Simulation summary

Within DFT (PBE), the (01-11) face of trigonal SrGe2 is found to have a work function of 3.71 eV.
The (111) face of CsTlSnCl6 (F-43m, no. 216) (against: GaAs) was studied in band alignment (HSE06, as a correction to r2SCAN+rVV10), where its barrier for electrons from GaAs by HSE06 equals -0.28 eV, its barrier for holes from GaAs by HSE06 equals 2.65 eV and its limiting barrier from GaAs by HSE06 equals -0.28 eV.
AlRh5V6O24 (C2/m, no. 12) was studied in DFT (LDA), where its magnetic moment equals 0.00 μB/atom.
CaMgAg2 (Fm-3m, no. 225) was studied in DFT (r2SCAN), where its magnetic moment equals 0.00 μB/atom.
Ho2O2Se (P-3m1, no. 164) was studied in DFT (r2SCAN), where its volume equals 16.9 Å³/atom. Measurements on it find a volume of 16.98 Å³/atom (diffraction).
Within optB86b-vdW, Sn8IF31 (P4mm, no. 99) is found to have a volume of 16.2 Å³/atom.
The (10-10) face of Mg2HfNb6O11 (P-3m1, no. 164) was studied in DFT (r2SCAN), where its work function equals 3.48 eV.
TmTa3S6 (R32, no. 155) was studied in DFT (r2SCAN), where its density equals 7.67 g/cm³ and its energy above competing phases equals -35 meV/atom.
BaThSb (I4/mmm, no. 139) was studied in r2SCAN+rVV10, where its magnetic moment equals 0.00 μB/atom.
The (0001) surface of NaPa2As3 (P-3m1) was studied in DFT (PBE), where its surface energy equals 0.43 J/m2.
ZnBeS2 (R3m) was studied in an optimally tuned hybrid with spin-orbit coupling, where its computed band gap equals 4.48 eV.
Within r2SCAN+D4, CdGeI3 (P-31m, no. 162) is found to have a formation energy of -0.26 eV/atom.